Computed values

MgCdO2 (space group R3m), +1.2% biaxial strain in the (0001) plane | HSE06 | calculated band gap: 2.17 eV
SnHgAg₂S₄ (space group I-42m, No. 121), uniaxial strain ∥ [001]: -0.5% | PBEsol | minimum optical phonon frequency ω_min at the Γ point (imaginary modes negative): 26.72 cm⁻¹
Cs2CdZrO4 (space group I-4) | optB86b-vdW (remark: doubtful: it includes the strain energy of another functional's geometry) | enthalpy of formation: -2.24 eV/atom
NbTi (space group Fd-3m, No. 227) | MACE-MPA-0 (machine-learned potential) (remark: without LO-TO splitting) | ω_max(Γ): 219 cm⁻¹
Au₃Nb₃Ti₃MnZr₂ (space group Cmm2, No. 35) | r2SCAN | average distance from Zr to its 14 nearest neighbors: 3.074 Å
In₇PAs₆ (space group R3m, No. 160), under 6 GPa | r2SCAN | change in cell volume: -8.033 %
RhYTe (space group F-43m, No. 216) | rev-vdW-DF2 | average volume per atom: 23.3 Å³ per atom
beta-CuPd, -1.5% isotropic strain within the (111) plane | PET-OMAD-S (machine-learned potential) | elastic strain energy: 6.480 meV/atom | half-trace of the in-plane stress tensor (compression negative): -5.457 GPa
Au₅Ag₃V₂ (space group Amm2, No. 38) | AM05 (remark: doubtful: it includes the strain energy of another functional's geometry) | enthalpy of formation: 0.09 eV/atom
MoB₂ (space group Pmmn, No. 59) | r2SCAN (remark: without LO-TO splitting) | ω_max(Γ): 762 cm⁻¹
Cd2YPO6 (space group R-3) | vdW-DF-cx | enthalpy of formation: -2.27 eV/atom
ordered CdS₀.₅Se₀.₂₅Te₀.₂₅ (space group R3m, No. 160), uniaxial strain ∥ [1-100]: -0.75% | r2SCAN0+SOC | calculated min. direct gap: 1.336 eV | elastic strain energy: 0.242 meV/atom | stress along the uniaxial loading direction (positive for tension): -0.365 GPa
VGdO₄ (space group P2/c, No. 13), at the lattice parameters of GdTaO₄ | r2SCANh | calculated band gap: 3.17 eV
Zn₃PbS₂Se₂ (space group Pm, No. 6) | r2SCAN | average volume per atom: 24.2 Å³ per atom
Ga₂Ag₂GeO₆ (space group C2/m, No. 12), under 12 GPa | PET-OMAD-S (machine-learned potential) (remark: without LO-TO splitting) | ω_max(Γ): 643 cm⁻¹
Mg₃BN₃ (space group P4/mmm, No. 123), under 10 GPa | r2SCAN | average volume per atom: 9.9 Å³ per atom [measured: Mg3BN3 (P63/mmc) at ambient pressure: volume 12.46 Å³/atom (diffraction)]
PbSrNa₂I₆ (space group R3, No. 146) | WC | enthalpy of formation: -1.45 eV/atom
ordered In₀.₆Al₀.₄P₀.₆As₀.₄ (space group Imm2, No. 44), at the lattice parameters of In₃Ga₂P₃As₂ | PBEsol | minimum optical phonon frequency ω_min at the Γ point (imaginary modes negative): 49.78 cm⁻¹
RuTa₂Zr (space group P4mm, No. 99) | HSE06 (remark: without LO-TO splitting) | ω_max(Γ): 226 cm⁻¹
Zn₄HfAl (space group P6/mmm, No. 191) | r2SCAN | average volume per atom: 15.6 Å³ per atom
Cu₄NiCa (space group P-6m2, No. 187) | BLYP | enthalpy of formation: -0.24 eV/atom
InHS (space group P-1, No. 2) | AFQMC | atomisation energy per atom: 3.082 eV/atom
MoAlOCl4 (space group C2/m) | r2SCAN+rVV10 | enthalpy of formation: -1.39 eV/atom
Ni₂SmP₂ (space group Fmmm, No. 69), (001) in-plane biaxial strain of +3%, no out-of-plane cell relaxation | HSE06 | calculated band gap: 0.00 eV
WNi3Cu2 (space group P4/mmm) | PBEsol | DOS within ~0.2 eV of EF: 0.807 states/eV per atom | G_Hill: 84.33 GPa | modulus of elasticity (Hill average): 224.3 GPa | second-order elastic constant C11: 347.1 GPa | second-order elastic constant C12: 131.6 GPa | second-order elastic constant C13: 198.2 GPa
ordered Ga₀.₅Al₀.₅Te₀.₅S₀.₅ (space group P3m1, No. 156) | PET-OMAD-S+D3(BJ) (machine-learned potential) | enthalpy of formation: -0.52 eV/atom
TmBi2Se4Br (space group P4/mmm) | PBEsol | DOS within ~0.2 eV of EF: 1.033 states/eV per atom | DOS spin polarization near EF: -77.70 % | max. atomic spin moment ms: 1.477 μB
IrCr₂ (space group Cmcm, No. 63) | PET-OMat-S (machine-learned potential) | minimum optical phonon frequency ω_min at the Γ point (imaginary modes negative): 100.8 cm⁻¹
PtO2 (space group R-3m) | LDA | calculated band gap: 1.29 eV [measured: PtO2 (P-3m1): band gap 1.8 eV (nanostructure, quoted from Jin et al.)]
FeV₂NbTi₂ (space group C2/m, No. 12), -4.5% isotropic strain within the (100) plane | HSE06 (remark: without LO-TO splitting) | ω_max(Γ): 422 cm⁻¹
Cd₃Be₂S₃Te₂ (space group R3m, No. 160) | HSE06 | calculated min. direct gap: 0.877 eV | hole effective mass (harmonic mean over directions): 0.386 m_0
ordered In₀.₂₅Ga₀.₇₅N (space group P-4m2, No. 115) | HSE12s | calculated band gap: 2.19 eV [measured: In0.25Ga0.75N (alloy, P63mc): band gap 2.55 eV (film, 105 nm, 295 K, optical transmission)]